DFT results

With PBEsol+U, we obtain for orthorhombic NbFePb₂O₆ in No. 25 (FM ordering) a theoretical VBM–CBM gap of 0.00 eV. When PbFe0.5Nb0.5O3 (perovskite, Cm) is measured, the band gap is 2.55 eV (powder, UV-Vis spectroscopy). Calculations on Ge2Si in P3m1 with GFN1-xTB (tight binding) (remark: doubtful: the gap is so narrow that the bands may be inverted) yield a harmonic mean of the directional hole effective masses of 0.108 mₑ. With r²SCAN+rVV10, we obtain for trigonal WNbSe₂Te₂ in No. 156 ((0001) plane strained biaxially by +3%) a density of electronic states g(E) within roughly 0.2 eV on either side of the Fermi level of 0.543 states/eV per atom. With PBEsol+U, we obtain for cubic ordered Ba₀.₅Ca₀.₅HfO₃ in No. 225 a ν_VRH of 0.253, a longitudinal sound velocity vl (polycrystalline) of 6.398 km/s, a transverse wave speed cT in a polycrystalline solid of 3.681 km/s and an elastic Debye temperature θD of 505.4 K. With PBE+D4, we obtain for rhombohedral LiICl₂ in No. 166 (at 4.5 GPa) a theoretical VBM–CBM gap of 0.97 eV. With PBE+U, we obtain for cubic Cr₆TiSr₄O₁₆ in No. 217 a formation enthalpy of -2.41 eV/atom. Calculations on tetragonal Ni₃Au₃Fe₂ in No. 115 with SCAN yield a net magnetization of 1.11 μB/atom. Calculations on monoclinic ordered Mg₀.₂Cd₀.₄Zn₀.₄Te in No. 12 with MACE-MPA-0 (machine-learned potential) yield a cell volume per atom of 26.7 Å³/atom. Calculations on Ga2TeSe in P63mc (+3% biaxial strain in the (0001) plane) with r²SCAN+rVV10 (remark: without LO-TO splitting) yield a top zone-centre optical mode of 284 cm⁻¹. Calculations on tetragonal ordered InAs₀.₂₅Sb₀.₇₅ in No. 115 (at 1 GPa) with GGA-PBE (remark: without LO-TO splitting) yield a top zone-centre optical mode of 189 cm⁻¹. Calculations on trigonal Ge₂As₂Te₅ in No. 164 (ε_[11-20] = +1%, uniaxial) with DFT-LDA (remark: doubtful: the gap is so narrow that the bands may be crossed or inverted) yield a theoretical VBM–CBM gap of 0.14 eV. Calculations on hexagonal VMoS₄ in No. 187 with PBE+D3(BJ) yield a unit-cell parameter a of 3.146 angstrom, a unit-cell edge length c of 11.81 angstrom, a calculated density of 4.513 g cm⁻³, a mean nearest-neighbour (NN) spacing of 2.372 angstrom, a minimum first-shell distance around Mo of 2.397 angstrom and a longest Mo bond length in the first coordination shell of 2.397 angstrom.